Computed values

[r2SCAN, with HSE06's ε∞] RhMnNd₂O₆ in P2₁/c: static permittivity = 18
[r2SCAN] Ir₂Ba₄O₉(011̄2) surface in P3̄m1: surface energy = 0.5 J/m²
[the study of a defect (r2SCAN, against HSE06's band edges)] rock-salt MgS in Fm3̄m, N_S: defect's formation energy in mid-gap, under the growth that favours it = 1.08 eV
[r2SCAN] Pd₃Mn in P4/mmm: largest atomic moment = 4.05 μB, magnetisation = 0.00 T, size of the spin polarisation at Fermi level = 0.00 %, lead of parallel spins over the best other order = -179 meV per magnetic atom [observed: Pd3Mn (phase not stated): ordered moment 4 μB (for Mn, neutron diffraction)]
[r2SCAN] MnF3 in R-3c: volume = 14 Å³ per atom [observed: MnF3 (C2/c): volume 12.55 Å³/atom (diffraction)]
[r2SCAN] RhVP in Pnma: density = 7.71 g/cm³, energy above competing phases = -52 meV/atom, cohesive energy = 5.41 eV/atom
[r2SCAN] Zr₅Y₃N₈ in R3̄m: bulk modulus = 227 GPa
[HSE06] triclinic CaGe₂O₅: theoretical least direct gap = 4.74 eV
[r2SCAN] Al₃Ho(111) surface in Pm3̄m (remark: on (111), O next to Ho, H to Al and Ho): barrier to splitting adsorbed H2O in r2SCAN = 0.72 eV, transition-state energy for splitting H2O in r2SCAN = -0.065 eV
[r2SCAN] Co7Ni2 in P-31m: net moment = 1.6 μB per atom
[r2SCAN] Nb3Ru5B2 in P4/mbm, (100) surface (remark: on the Nb side of (100), O next to Nb, H to Nb and Ru): barrier to splitting adsorbed H2O in r2SCAN = 0.21 eV, energy of H2O's fragments side by side in r2SCAN = -2.55 eV, transition-state energy for splitting H2O in r2SCAN = -0.854 eV
[r2SCAN] CaAl2Si2-type Mg₂BaAs₂(202̄1) surface in P3̄m1: surface energy = 0.6 J/m²
[G₀W₀@r2SCAN] SnMgAsP in I2₁2₁2₁: theoretical band gap by G0W0 = 1.89 eV
[HSE06] TiSr₄N₄ in P1̄: energy of formation = -1.0 eV per atom
[PBEsol] Ge₃TeSe₂ in P3̄m1: density = 5.64 g/cm³, energy above competing phases = 22 meV/atom, states at Fermi level = 0.09 per eV per atom
[RPBE against the same structure relaxed again] Zn₃Au₂Ba in C2/m, compare: structure: energy in RPBE above the lower structure in its try's report = 31 meV per atom
[r2SCAN] ZrZnAl2 in P4/mmm, (211) surface: surface energy = 1.8 J/m²
[r2SCAN] OsGa₇Cu₈O₁₆ in P1: shear modulus = 36 GPa, Young's modulus = 98 GPa
[r2SCAN] Ga₄Zn₇Y₃ in C2/m, Oᵢ: binding energy of one added O atom = 3.07 eV, volume that one added O atom takes up = 8.9 Å³, change of the cell's net moment with one O atom added = 0.00 μB
[r2SCAN] Hf3Fe8Sn in R3m: largest atomic moment = 2.52 μB, magnetisation = 1.07 T, size of the spin polarisation at Fermi level = 8 %, lead of parallel spins over the best other order = 35 meV per magnetic atom
[r2SCAN] AlF₃ in Cmcm: shear modulus = 67 GPa, Young's modulus = 140 GPa
[rev-vdW-DF2] Sb8Te3 in R-3m, (0001) surface: surface energy = 0.2 J/m²
[r2SCAN] Zn₃CdO₄(112̄1) surface in P3m1: surface energy = 1.1 J/m²
[HSE06] Al₂CS in P3̄m1: energy of formation = -0.7 eV per atom